Benchmark for α-MoB2

Bulk modulus: calculated: DFT (r2SCAN) 313.8 GPa; rev-vdW-DF2 301.1 GPa; r²SCAN+rVV10 316.9 GPa; PET-MAD-S 1.6 (machine-learned potential) 218.7 GPa; SevenNet-0 (machine-learned potential) 313.3 GPa; DFT (PBEsol) 320.6 GPa; DFT (PBE) 304 GPa; PET-OMat-S (machine-learned potential) 280.6 GPa; BLYP 271.2 GPa | measured: 317 GPa (powder, synchrotron XRD in a diamond anvil cell to 32.1 GPa)
Density: calculated: DFT (PBE) 7.397 g/cm³; DFT (PBEsol) 7.544 g/cm³; DFT (r2SCAN) 7.45 g/cm³ | measured: 7.78 g/cm³ (hexagonal, theoretical density); 7.8 g/cm³ (hexagonal); 7.99 g/cm³ (hexagonal, theoretical density from lattice)